Calculated properties

## orthorhombic perovskite NaMnF$_3$
OFR2 results
V/N: 12.3 Å³/atom
experiment: volume 12.76 Å³/atom (diffraction)

## Ba2CoWO6 in Fm-3m
HSE06 results
V/N: 13.3 Å³/atom
experiment: volume 13.33 Å³/atom (diffraction)

## AgNbO3 in Pbcm
revTPSS results
V/N: 12.2 Å³/atom
experiment: volume 12.15 Å³/atom (292 K, diffraction)

## KB$_3$O$_5$ in No. 14
revTPSS results
V/N: 12.4 Å³/atom

## NdPO$_4$ in No. 14
HSE06 results
V/N: 12.3 Å³/atom
experiment: volume 12.14 Å³/atom (diffraction)

## La2O2(SO4) in C2/c
rVV10 results
V/N: 14.0 Å³/atom

## ZnSeO$_3$ in No. 61
RPBE results
remark: it relaxed far from the starting structure
V/N: 17.7 Å³/atom
experiment: volume 13.40 Å³/atom (diffraction)

## tetragonal V$_5$Si$_3$
vdW-DF-cx results
V/N: 12.8 Å³/atom
experiment: volume 13.21 Å³/atom (diffraction)

## trigonal CsTa3O6(SeO3)2 in P-3m1
r²SCAN+D3 results
V/N: 15.5 Å³/atom
experiment: volume 15.47 Å³/atom (293 K, diffraction)

## bcc Ba
r²SCAN+D4 results
V/N: 64.2 Å³/atom
experiment: volume 62.50 Å³/atom (5 K, diffraction)

## alpha-P$_4$S$_3$
r²SCAN-L results
V/N: 26.4 Å³/atom
experiment: volume 24.29 Å³/atom (diffraction)

## fluorite-type AuGa$_2$
r²SCAN+rVV10 results
V/N: 18.6 Å³/atom
experiment: volume 18.57 Å³/atom (diffraction)

## spinel Co$_3$O$_4$
RPBE results
V/N: 9.8 Å³/atom
experiment: volume 9.37 Å³/atom (diffraction)

## NaH$_3$Se$_2$O$_6$ in No. 14
B3LYP results
V/N: 13.2 Å³/atom

## NaCl-type CaTe
r²SCAN+rVV10 results
V/N: 32.0 Å³/atom
experiment: volume 31.93 Å³/atom (diffraction)

## B3 BeTe
MS2 results
V/N: 22.2 Å³/atom